- Ni$_5$Pd$_{12}$Zn in Cmmm: r2SCAN meta-GGA average volume per atom 13.8 Å3/atom
- Sr$_5$Cr$_5$O$_{14}$ in R$\bar{3}$m: r²SCAN+U average volume per atom 12.6 Å3/atom
- spinel ZnIn$_2$O$_4$: r²SCANh average volume per atom 12.6 Å3/atom
- MgTi$_4$O$_8$ in F$\bar{4}$3m: r2SCAN meta-GGA average volume per atom 11.5 Å3/atom
- spinel LiTi2O4 in Fd-3m: r2SCAN meta-GGA average volume per atom 10.5 Å3/atom [lab value: volume 10.55 Å³/atom (diffraction)]
- GeV3O9 in P-1: r²SCAN+U average volume per atom 13.4 Å3/atom
- ordered Mg$_{0.25}$Zn$_{0.75}$Se in I$\bar{4}$2m: HSEsol average volume per atom 23.2 Å3/atom
- PdCu$_4$ in P4$_2$/m: r2SCAN meta-GGA average volume per atom 12.2 Å3/atom [lab value: volume 12.44 Å³/atom (diffraction)]
- YIrAl in Pnma: DFT (PBEsol) average volume per atom 18.7 Å3/atom
- Ti$_6$InSb in Amm2: r2SCAN meta-GGA average volume per atom 18.0 Å3/atom
- Hf$_5$ZnSb$_3$ in P6$_3$/mcm: r2SCAN meta-GGA average volume per atom 20.2 Å3/atom
- Fe2TiGa in Fm-3m: r2SCAN meta-GGA average volume per atom 13.2 Å3/atom [lab value: volume 12.54 Å³/atom (diffraction)]